{"compound": "RuV3", "space_group": "Cmcm, orthorhombic", "system": "vanadium-site Ta (site 1 of 2), with 16.7% tantalum", "method": "r²SCAN", "unit cell dimension a [Å]": 6.061, "b-axis length [Å]": 8.517, "c lattice constant [Å]": 4.268, "⟨d⟩ from the doped site to its 14 NNs [Å]": 2.791, "per-atom volume change ΔV/V_0 [%]": 4.688}
{"compound": "α-O4Sr2V", "space_group": "I4/mmm, tetragonal", "system": "Sr-site La, 1 out of 10", "method": "r²SCAN", "unit cell dimension a [Å]": 3.801, "c lattice constant [Å]": 12.72, "⟨d⟩ from the doped site to its 9 NNs [Å]": 2.598, "per-atom volume change ΔV/V_0 [%]": 0.489}
{"compound": "BaAu2Sn", "space_group": "R-3m", "system": "Zn substituting for Au, 1 in 16", "method": "r²SCAN", "unit cell dimension a [Å]": 4.778, "c lattice constant [Å]": 16.96, "⟨d⟩ from the doped site to its 10 NNs [Å]": 3.149, "per-atom volume change ΔV/V_0 [%]": 0.002}
{"compound": "ordered Mg2.5Zn0.5In", "space_group": "C2/m, monoclinic", "system": "In-site Pb, 1 out of 8", "method": "r²SCAN", "unit cell dimension a [Å]": 6.277, "b-axis length [Å]": 6.285, "c lattice constant [Å]": 9.298, "⟨d⟩ from the doped site to its 12 NNs [Å]": 3.208, "per-atom volume change ΔV/V_0 [%]": 0.961}
{"compound": "AlCuSSe", "space_group": "Cc, monoclinic", "method": "r²SCAN", "unit cell dimension a [Å]": 7.696, "b-axis length [Å]": 7.698, "c lattice constant [Å]": 6.584}
{"compound": "PtNiCu2Al6", "space_group": "Cm", "method": "r²SCAN", "unit cell dimension a [Å]": 12.23, "b-axis length [Å]": 4.138, "c lattice constant [Å]": 7.178, "calculated density [g/cc]": 6.124, "mean distance to the closest neighbouring atom [Å]": 2.437, "cell angle beta (conventional cell) [degrees]": 125.9}
{"compound": "Al3Pd2RhZr3", "space_group": "P-62m, hexagonal", "method": "r²SCAN", "unit cell dimension a [Å]": 7.089, "c lattice constant [Å]": 3.630, "calculated density [g/cc]": 7.046, "mean distance to the closest neighbouring atom [Å]": 2.670, "closest atom–atom distance [Å]": 2.543}
{"compound": "Sr2PbO4-type Cd2O4Sn", "system": "Sn-site Zn, 1 out of 4", "method": "r²SCAN", "unit cell dimension a [Å]": 5.574, "b-axis length [Å]": 9.850, "c lattice constant [Å]": 3.185, "⟨d⟩ from the doped site to its 6 NNs [Å]": 2.064, "per-atom volume change ΔV/V_0 [%]": -1.534}
{"compound": "Cd5S5TeZn", "space_group": "Cm, monoclinic", "system": "Cd-site In (site 2 of 5), with 10% indium", "method": "r²SCAN", "unit cell dimension a [Å]": 15.49, "b-axis length [Å]": 4.199, "c lattice constant [Å]": 9.998, "per-atom volume change ΔV/V_0 [%]": 1.442}
{"compound": "CaPS3", "system": "Ge substituting for P in a sheet, 1 in 6", "method": "HSE06", "unit cell dimension a [Å]": 6.587, "geometric thickness (center to center of the outermost atoms) [Å]": 3.420, "per-atom area change ΔA/A_0 [%]": 0.826}
{"compound": "AlAs4B3", "space_group": "R3m, rhombohedral", "system": "As-site Si (site 4 of 4), 1 out of 16", "method": "r²SCAN", "unit cell dimension a [Å]": 3.492, "c lattice constant [Å]": 35.56, "⟨d⟩ from the doped site to its 3 NNs [Å]": 2.065, "per-atom volume change ΔV/V_0 [%]": -1.179}
{"compound": "BrOY", "space_group": "P4/nmm, tetragonal", "method": "GGA-PBEsol", "unit cell dimension a [Å]": 3.805, "c lattice constant [Å]": 8.383, "calculated density [g/cc]": 5.056, "mean distance to the closest neighbouring atom [Å]": 2.522, "mean bond length at the Y site for 4-fold coordination [Å]": 2.210, "lab value": "a = 3.838, c = 8.241 Å"}
{"compound": "O7Sn2Sr3", "space_group": "Cmcm, orthorhombic", "system": "Sn-site Mn, 1 out of 8", "method": "HSE06", "unit cell dimension a [Å]": 20.42, "b-axis length [Å]": 5.740, "c lattice constant [Å]": 5.678, "⟨d⟩ from the doped site to its 6 NNs [Å]": 1.930, "per-atom volume change ΔV/V_0 [%]": -1.893}
{"compound": "FeSb2", "space_group": "Pnnm, orthorhombic", "method": "GGA-PBEsol", "unit cell dimension a [Å]": 5.775, "b-axis length [Å]": 6.428, "c lattice constant [Å]": 3.118, "calculated density [g/cc]": 8.588, "mean distance to the closest neighbouring atom [Å]": 2.525, "closest atom–atom distance [Å]": 2.525, "lab value": "a = 5.82, b = 6.52, c = 3.19 Å (marcasite, single crystal, on the paper's own axes), density = 8.27 g/cm³ (seinajokite, marcasite type)"}
{"compound": "In9Mg2Sr", "space_group": "P4/mmm, tetragonal", "method": "r²SCAN", "unit cell dimension a [Å]": 4.670, "c lattice constant [Å]": 14.02}
{"compound": "ordered PbS0.75Se0.25", "space_group": "Fmm2, orthorhombic", "system": "Pb-site In (next to 5 S and 1 Se), 1 out of 16", "method": "GGA-PBEsol", "unit cell dimension a [Å]": 8.410, "b-axis length [Å]": 11.86, "c lattice constant [Å]": 8.399, "⟨d⟩ from the doped site to its 6 NNs [Å]": 2.892, "per-atom volume change ΔV/V_0 [%]": -0.902}